NbSiC$_{2}$ (11$\bar{2}$0) (R3m), thickness t = 9.6 Å | DFT (PBEsol) | specific surface energy 1.92 J/m^2
SrSnP (P4/nmm), (100) surface, 10.8 Å film | DFT-LDA | average DOS within approximately ±0.2 eV of the Fermi level 0.327 states/eV per atom
TaVNb$_{2}$O$_{10}$ (P1) | PET-MAD-S 1.6+D3(BJ) (machine-learned potential) | mean atomic volume 13.3 Å³/atom
Nb$_{2}$CTe (Imm2) | PET-OMAD-S (machine-learned potential) | mean atomic volume 16.3 Å³/atom
WMo$_{2}$ (001) (Fmmm), thickness t = 13.3 Å | DFT (PBEsol) | ⟨d$_{NN}$⟩ 2.666 Å | extent of the slab's atomic coordinates along the surface normal 10.92 Å | minimum interatomic distance 2.643 Å
alpha-Ge$_{3}$N$_{4}$ | DFT (PBEsol) | theoretical maximum bandgap in the neighbourhood of the Fermi energy 2.189 eV | theoretical HOMO-LUMO energy gap ΔE$_{HL}$ 2.189 eV
AlGaO$_{3}$ (R3c) | DFT-LDA | mean atomic volume 8.9 Å³/atom
Ba$_{2}$CoO$_{4}$ (Pnma) | LDA+U (remark: not the ground state) | largest local spin magnetic moment μ$_{spin}$ 3.051 μ_B; vs observed: Ba2CoO4 (monoclinic, P21/c): ordered moment 2.69 μB (single crystal, for Co, 5 K, single-crystal neutron diffraction)
In2AlGaO6 (Cm) | SevenNet-0 (machine-learned potential) | maximum zone-centre vibrational frequency of the computational cell 689.1 cm^-1 | formation energy referenced to the Cm phases of InGaO$_{3}$ and InAlO$_{3}$ -4.748 meV atom⁻¹
ZnSiS$_{3}$ (Cc) | DFT (PBE) | theoretical VBM–CBM gap 2.57 eV
MoReS$_{3}$Te (P3m1), antimony atom occupying a tellurium lattice site, on 1 of 4 sublattice sites | rev-vdW-DF2 (remark: doubtful: it includes the strain energy of another functional's geometry) | substitution energy E$_{sub}$ -0.23 eV
Ru4AsP (P4mm), Sn substituting for As, 1 in 4 | revTPSS (remark: doubtful: it includes the strain energy of another functional's geometry) | substitution energy E$_{sub}$ 0.87 eV
α-MgCl2 (R-3m), neutral O interstitial, under +2% of biaxial strain in the (0001) plane, 36-atom cell, Cl-rich | SevenNet-l3i5 (machine-learned potential) (remark: doubtful: it includes the strain energy of another functional's geometry) | defect formation enthalpy ΔH$_{f}$ 0.83 eV
HfZrCN (R3m), O substituting for N, 14.3% O | r2SCAN meta-GGA | average DOS within approximately ±0.4 eV of the Fermi level 0.230 states/eV per atom
Al2PSb (C2) | PET-MAD-S 1.6 (machine-learned potential) | mean atomic volume 24.7 Å³/atom
NaHg (001) (Cmcm), thickness t = 8.0 Å | r2SCAN meta-GGA | work function Φ 2.90 eV
M-YTaO$_{4}$ (010) (C2/c), thickness t = 16.6 Å | BLYP | IP 6.75 eV
ordered Si$_{0.5}$Ge$_{0.5}$ (P3m1) | DFT (PBE) | unit-cell edge length a 3.953 Å | unit cell dimension c 6.524 Å
ordered Zn$_{0.75}$Cd$_{0.25}$Se (I$\bar{4}$2m) | MACE-MPA-0+D3(BJ) (machine-learned potential) | E$_{f}$ -0.49 eV atom⁻¹
SrMn$_{2}$P$_{2}$ (P$\bar{3}$m1) | DFT (PBEsol) | total magnetic moment per atom 0.71 Bohr magnetons per atom
MnTiAsSb (P3m1) | MACE-MPA-0 (machine-learned potential) | bulk modulus 67 GPa
alpha-Zr (P63/mmc), (10-11) surface, 12.1 Å film | DFT-LDA | average DOS within approximately ±0.2 eV of the Fermi level 1.369 states/eV per atom
ordered BiSbSe$_{0.5}$S$_{0.5}$Te$_{2}$ (Cm) | LAK (remark: doubtful: it includes the strain energy of another functional's geometry) | E$_{f}$ -0.15 eV atom⁻¹
Si$_{3}$Se$_{2}$O$_{4}$ (C2), antimony atom occupying a silicon lattice site (4-fold site), on 1 of 9 sublattice sites | DFT (PBE) | unit-cell edge length a 5.294 Å | cell length b 10.52 Å | unit cell dimension c 6.023 Å | mean distance between the dopant and its 2 nearest neighbours 1.987 Å | ΔV$_{atom}$/V$_{atom}$ 2.437 %